According to HSE06, Re on the Zn site in LN-type zinc metatitanate (1 in 8) has a computed widest gap near the Fermi level of 1.971 eV, a computed gap between filled and empty levels of 0.703 eV, a net spin moment of the cell of 1 μB and a largest spin moment on one atom of 1.167 μB. In experiments on undoped ZnTiO3 (R-3), the band gap is 3.06 eV. At the r2SCAN+rVV10 level, O1-NiO2 (P-3m1) shows a computed widest gap near the Fermi level of 1.269 eV and a computed gap between filled and empty levels of 1.269 eV. According to CAM-B3LYP, Se on the Br site (site 1 of 3) in CuK2Br3 (Pnma) (1 in 24) (remark: doubtful) has a computed widest gap near the Fermi level of 4.510 eV and a computed gap between filled and empty levels of 4.510 eV. According to HSE06, Pb on the Cu site in CuYBaS3 (Cmcm) (1 in 6) has a computed widest gap near the Fermi level of 1.697 eV and a computed gap between filled and empty levels of 0.000 eV. At the MN15 level, a neutral S-on-Se antisite (site 6 of 7) in Cd7MgSSe7 (P3m1) (48-atom cell) shows a computed widest gap near the Fermi level of 2.789 eV and a computed gap between filled and empty levels of 2.789 eV. According to BLYP, Re on the Si site (site 1 of 2) in alpha-silicon nitride (P31c) (1 in 12) (remark: doubtful) has a computed widest gap near the Fermi level of 1.687 eV. When undoped Si3N4 (P31c) is measured, the optical gap is 5.6 eV (powder, diffuse reflectance edge). At the HSE12s level, Sn on the Sb site (next to 4 Al) in Al3InP2Sb2 (R3m) (1 in 8) (remark: doubtful) shows a computed widest gap near the Fermi level of 0.628 eV, a net spin moment of the cell of 0.000 μB and a largest spin moment on one atom of 0.000 μB. At the HSE06 level, Bi4MgO8 (P-1) shows a computed widest gap near the Fermi level of 1.994 eV and a computed gap between filled and empty levels of 1.994 eV.